DFT results

Within DFT-PBEsol, HfZrO4 [Pc] is found to have a V/N of 11 Å³/atom.
The (001) surface of ZrTiO4 (zirconium titanate) [P21, monoclinic] (15.4 Å film) was studied in DFT-PBE, where its ionization potential equals 4.2 eV.
Neutral H in an interstitial position in fcc iridium (27-atom cell, from the pure elements) was studied in DFT (r2SCAN) (remark: doubtful: it includes the strain energy of another functional's geometry), where its energy of formation equals 1.0 eV.
Within DFT (r2SCAN), the (010) surface of SnSiO4 [Cmmm] (13.0 Å film) is found to have an ionization potential of 7.6 eV.
Experimentally, CdTe (F-43m) has an electron affinity of 4.28 eV. The (11-20) surface of wurtzite CdTe [P63mc] (6.9 Å film) was studied in SCAN, where its conduction band minimum below the vacuum level equals 3.6 eV.
Sn2Cd2AsP3 [C2, monoclinic] was studied in r²SCAN+rVV10, where its calculated largest energy gap near the Fermi level equals 0.540 eV and its calculated energy gap between occupied and unoccupied states equals 0.540 eV.
Within r²SCAN+SOC, PtIrSi2 [P21/m, monoclinic] is found to have a density of states within about 0.2 eV of the Fermi energy of 0.123 states/eV per atom.
Experimentally, Al2GaN3 (alloy, P63mc) has a band gap of 4.87 eV (film, optical transmittance and reflectance). Al2GaN3 [Cmc21, orthorhombic] was studied in DFT-PBE, where its calculated largest energy gap near the Fermi level equals 3.362 eV and its calculated energy gap between occupied and unoccupied states equals 3.362 eV.
B substituting for C (site 7 of 8) in SnSi7C8 [R3m] (3.12% B) was studied in DFT (r2SCAN) (remark: doubtful), where its total spin moment per cell equals 0.250 Bohr magnetons and its maximum local spin moment equals 0.044 Bohr magnetons.
Within r²SCAN+rVV10, β-titanium(III) chloride is found to have a maximum local spin moment of 0.096 Bohr magnetons.
Within PET-OMat-S (machine-learned potential), GaInSc4Y2N8 [Fmm2, orthorhombic] is found to have a V/N of 12 Å³/atom.
A neutral missing Co atom in NiCoSi4 [P4/mmm, tetragonal] (24-atom cell, from the pure elements) was studied in MACE-MPA-0 (machine-learned potential), where its energy of formation equals 3.1 eV.
Experiment gives FeTe (P63/mmc) a volume of 17.67 Å³/atom (diffraction). tetragonal iron(II) telluride [P4/nmm, tetragonal] was studied in PBE+D3(BJ), where its V/N equals 20 Å³/atom.
The (0001) surface of Ni3Hf [P63/mmc, hexagonal] (8.6 Å film) was studied in DFT-PBE, where its workfunction equals 4.8 eV.
Within HSE06@PBE, an ultrathin sheet of Ga2SeS [R3m, rhombohedral] (2 layers) (remark: doubtful) is found to have an ionization potential of 5.9 eV.
Within revPBE+D3(BJ), Br on the S site (site 4 of 7) in Sn4S7Se [P1, triclinic] (1 in 14) (remark: doubtful: it includes the strain energy of another functional's geometry) is found to have a substitution energy E_sub of 0.0 eV.
Experimentally, bulk TiO2 (anatase, I41/amd) has a band gap of 3.2 eV. The (110) surface of anatase titania (9.3 Å film) was studied in RPBE, where its calculated energy gap equals 2.3 eV.
Within SevenNet-l3i5 (machine-learned potential), Ga2AlInO6 [R3, rhombohedral] is found to have a V/N of 10 Å³/atom.
CuZrSi2 [P4/nmm, tetragonal] was studied in DFT (r2SCAN) (remark: doubtful), where its density of states within about 0.4 eV of the Fermi energy equals 0.331 states/eV per atom.
Within DFT-PBEsol, the (100) surface of Sc2O3 [C2/m] (16.9 Å film) is found to have a γ_surf of 1.1 J/m2.
Within DFT (LDA), an ultrathin sheet of GeCrTe3 is found to have an ionization potential of 5.1 eV.
The (001) surface of CsI3 (cesium triiodide) [Pnma, orthorhombic] (15.1 Å film) was studied in PET-OMat-S (machine-learned potential), where its γ_surf equals 0.0 J/m2.
Si5C3Ge2 [R3m, rhombohedral] was studied in GFN1-xTB (tight binding) (remark: doubtful: it relaxed to a cell whose proportions differ from the given one's by over 8%), where its density of states within about 0.4 eV of the Fermi energy equals 0.110 states/eV per atom, its Hill shear modulus equals 68.60 GPa, its VRH-averaged elastic modulus E equals 173.8 GPa, its elastic tensor component C11 equals 207.9 GPa, its elastic tensor component C12 equals 59.74 GPa and its elastic tensor component C13 equals 76.25 GPa.
Within PET-MAD-S 1.6 (machine-learned potential), Nb2SiN [Amm2, orthorhombic] is found to have a formation energy of -0.6 eV atom⁻¹.